DFT results

[RPBE] V2BiYO8 [I-4, #82]: CBM effective mass = 2.35 m₀
[PBE+D3(BJ)] 4H-ZnS: hole eff. mass (directional harmonic avg.) = 0.392 m₀; vs expt.: ZnS (phase not stated): hole mass 0.57 m_e (weighted average)
[PBEsol] gamma-Mg2GeO4: ε(0) = 8.4
[PBE] InCsOS [Pmm2, #25] (remark: doubtful): hole eff. mass (directional harmonic avg.) = 1.208 m₀
[PET-MAD-S 1.6+D3(BJ) (machine-learned potential)] Se [P3121] (remark: doubtful: it relaxed to a cell whose proportions differ from the given one's by over 8%): volume = 27.6 Å³/atom; vs expt.: volume 27.26 Å³/atom (diffraction)
[LDA] IrNi3 [Pmm2, #25], fixed Ru3Ir cell: net spin moment = 0.54 μB per atom
[SevenNet-l3i5 (machine-learned potential)] half-Heusler BiNiLu, fixed MgNiBi cell: minimum optical phonon frequency ω_min at the Γ point (imaginary modes negative) = 118.3 1/cm
[MACE-MPA-0 (machine-learned potential)] Al4P2BiSb [Pmm2, #25], -1.2% uniaxial deformation along [010]: volume = 25.3 Å³/atom
[PBE+D3(BJ)] AlB7N8 [P-6m2]: calculated smallest valence-to-conduction band gap at the same k-point = 2.706 eV
[PBE+U] MnMgCsF6 [Imma, #74]: volume = 16.1 Å³/atom
[HSE06@PBE] Zr7Ba2O16 [R-3, #148]: calculated smallest valence-to-conduction band gap at the same k-point = 5.965 eV
[GW (G₀W₀@PBE)] 1T-HfSe2 [P-3m1, #164], +1.2% shear deformation between [11-20] and [0001]: calculated VBM–CBM gap = 0.84 eV; vs expt.: unstrained HfSe2 (CdI2 type, P-3m1): band gap 1.13 eV (indirect, optical absorption)
[MEAM (force field)] Mn2CoNi [Pmmm], -2% biaxial strain in the (001) plane: volume = 11.3 Å³/atom
[non-SCC DFTB (tight binding)] high quartz (SiO2), (11-20) in-plane biaxial strain of -2.4%: E(ε) − E(0) = 10.02 meV atom⁻¹, direction-averaged in-plane stress σip (positive for tension) = -5.104 GPa
[PET-MAD-S 1.6 (machine-learned potential)] rhombohedral NbLiO3 [R3c, #161], (0001) in-plane biaxial strain of -1.5%: minimum optical phonon frequency ω_min at the Γ point (imaginary modes negative) = 165.1 1/cm
[r2SCAN] Cd2SSe [R3m, #160]: CBM effective mass = 0.11 m₀
[LDA] NbTaK2O6 [P4/mmm, #123], at 10 gigapascals: calculated smallest valence-to-conduction band gap at the same k-point = 2.003 eV
[PBE] Ti2CTe2 [I4/mmm, #139], fixed Hf2CTe2 cell: net spin moment = 0.04 μB per atom
[PBE] GaInSSe, two-dimensional (2D) nanosheet: calculated VBM–CBM gap = 1.34 eV
[HSE06@PBE] MoSnCaO6 [P312, #149]: calculated VBM–CBM gap = 3.82 eV
[MACE-MPA-0 (machine-learned potential)] FeLa2SiO6 [P4/mmm, #123]: bulk modulus B = 172 GPa
[PBE] Ga3InSb4 [R3m, #160], at 8 gigapascals (remark: without LO-TO splitting): highest phonon wavenumber at q = 0 (without LO–TO splitting) = 243 1/cm
[SevenNet-l3i5 (machine-learned potential)] NbTaO5 [I4mm, #107]: volume = 19.5 Å³/atom
[HSE06@PBE] Cd4S2TeSe [P-4m2, #115]: calculated VBM–CBM gap = 1.22 eV
[PBE] β-MoSi2 [P6422, #181]: minimum optical phonon frequency ω_min at the Γ point (imaginary modes negative) = 190.7 1/cm
[PET-MAD-S 1.6 (machine-learned potential)] Rb2Cs2Cl3Br [P4mm, #99]: formation energy = -2.20 eV per atom
[HSE06@PBE] ZnMgGe2O6 [R3, #146], -1.6% uniaxial deformation along [11-20]: calculated smallest valence-to-conduction band gap at the same k-point = 4.972 eV
[PBE+U] NiMg3Ge2O8 [P-3m1, #164]: net spin moment = 0.00 μB per atom
[PBE] As4Se4BrClI2, two-dimensional (2D) nanosheet, uniaxially strained by +1.5% along a shortest lattice vector (remark: doubtful: the k-points may have missed a band edge, or a crossing of bands): CBM effective mass = 0.40 m₀
[LDA] Zn3Pb3STe5 [P3m1, #156] (remark: doubtful: it includes the strain energy of another functional's geometry): formation energy = -0.23 eV per atom
[LDA] InB3N4 [Pmm2, #25]: formation energy = -0.50 eV per atom
[B3LYP] NiNa2O2 [Immm, #71], +3% uniaxial deformation along [100]: calculated smallest valence-to-conduction band gap at the same k-point = 3.902 eV